With PBEsol, we obtain for triclinic Rb$_4$SiO$_4$ (rubidium orthosilicate) [P$\bar{1}$, No. 2] (under uniaxial strain of -1% in the [100] direction) a V/N of 19.8 Å^3/atom. Experimentally, SrMnSn (P4/nmm) at ambient pressure has a volume of 28.01 Å³/atom (diffraction). With GAM, we obtain for tetragonal SrMnSn [P4/nmm, No. 129] (at 2 GPa) a V/N of 28.1 Å^3/atom. Calculations on tetragonal ordered PbS$_{0.5}$Te$_{0.5}$ [I$\bar{4}$2d, No. 122] with r2SCAN yield a V/N of 41.5 Å^3/atom. With PET-OMat-S (machine-learned potential), we obtain for V2GaS4 [I41/amd] (+1% uniaxial strain along [110]) a V/N of 18.6 Å^3/atom. With MACE-MPA-0 (machine-learned potential), we obtain for orthorhombic Cd$_2$SnGeP$_4$ [Ama2, No. 40] a V/N of 25.4 Å^3/atom. Calculations on NbNi7 [P-6m2] with HSE06 yield a V/N of 11.2 Å^3/atom. With PET-OMAD-S+D3(BJ) (machine-learned potential), we obtain for rhombohedral HgAl$_4$As$_4$Se [R3m, No. 160] a V/N of 23.1 Å^3/atom. With LDA, we obtain for tetragonal ordered Mg$_{1.5}$Hg$_{0.5}$Au [P4/mmm, No. 123] a V/N of 17.3 Å^3/atom. Calculations on rhombohedral InSc$_2$Al$_4$N$_7$ [R3m, No. 160] with PBEsol yield a V/N of 12.2 Å^3/atom. Calculations on monoclinic SrCF [C2/m, No. 12] with r2SCAN yield a V/N of 17.7 Å^3/atom. Calculations on rhombohedral VZrCN [R3m, No. 160] (under uniaxial strain of +1% in the [0001] direction) with PBEsol yield a V/N of 10.4 Å^3/atom. With PBEsol, we obtain for orthorhombic CaCoNiSi$_2$ [Imma, No. 74] a V/N of 14.6 Å^3/atom. With rev-vdW-DF2, we obtain for In2Al2Ga2Te5Se [Cm] (+4.5% uniaxial strain along [010]) a V/N of 32.1 Å^3/atom. With rev-vdW-DF2, we obtain for InGa7Se7S [P3m1] (+2% biaxial strain in the (0001) plane) a V/N of 25.8 Å^3/atom. With PBEsol, we obtain for TaAu5 [P-62m] a V/N of 16.9 Å^3/atom. With HSE06, we obtain for Ag4InGa [Cmcm] (-1% biaxial strain in the (100) plane) a V/N of 18.2 Å^3/atom.